Calculated properties

Q: What does PBE0 give for alpha-quartz SiO2 (space group #154)?
A: The theoretical smallest valence-to-conduction band gap at the same k-point is 8.585 eV.
In experiments on SiO2 (P42/mnm), the optical gap is 8.75 eV (single crystal, 290 K, optical absorption threshold).

Task: estimate the HSE06@PBE result for cubic perovskite CsTlCl3 (space group #225).
Answer: theoretical smallest valence-to-conduction band gap at the same k-point 1.742 eV

Q: What does PBE0@PBE give for GeSi2 (space group Imma) (at 4.5 GPa)?
A: The theoretical smallest valence-to-conduction band gap at the same k-point is 2.116 eV.

Q: What does GW (G0W0@PBE) give for HfSnO4 (space group #65)?
A: The theoretical smallest valence-to-conduction band gap at the same k-point is 4.033 eV.

Task: estimate the DFT-LDA result for AgCuCl2 (space group #156).
Answer: theoretical smallest valence-to-conduction band gap at the same k-point 0.370 eV

Q: What does HSE06 hybrid DFT give for Na3LiFe4S8 (space group #1)?
A: The theoretical smallest valence-to-conduction band gap at the same k-point is 2.523 eV and the highest spin magnetic moment among all atomic sites is 3.664 Bohr magnetons.

Q: What does PBE0@PBE give for SnGeSiS6 (space group #9) (pressure: 2 GPa)?
A: The theoretical smallest valence-to-conduction band gap at the same k-point is 3.483 eV.

Q: What does SCAN give for HgBe3S3Se (space group P3m1)?
A: The theoretical smallest valence-to-conduction band gap at the same k-point is 1.498 eV.

Task: estimate the HSE06 hybrid DFT result for a 2D sheet of Sc2P2SeS3Te2.
Answer: theoretical smallest valence-to-conduction band gap at the same k-point 1.696 eV

Q: What does HSE06@PBE give for GaAl5N6 (space group R3)?
A: The theoretical smallest valence-to-conduction band gap at the same k-point is 4.917 eV.

Q: What does HSE06@PBE give for NaPO3 (space group #160)?
A: The theoretical smallest valence-to-conduction band gap at the same k-point is 4.986 eV.

Q: What does DFT-LDA give for Ba2HfS4 (space group #139) (biaxially strained by -0.75% in the (100) plane)?
A: The theoretical smallest valence-to-conduction band gap at the same k-point is 0.833 eV.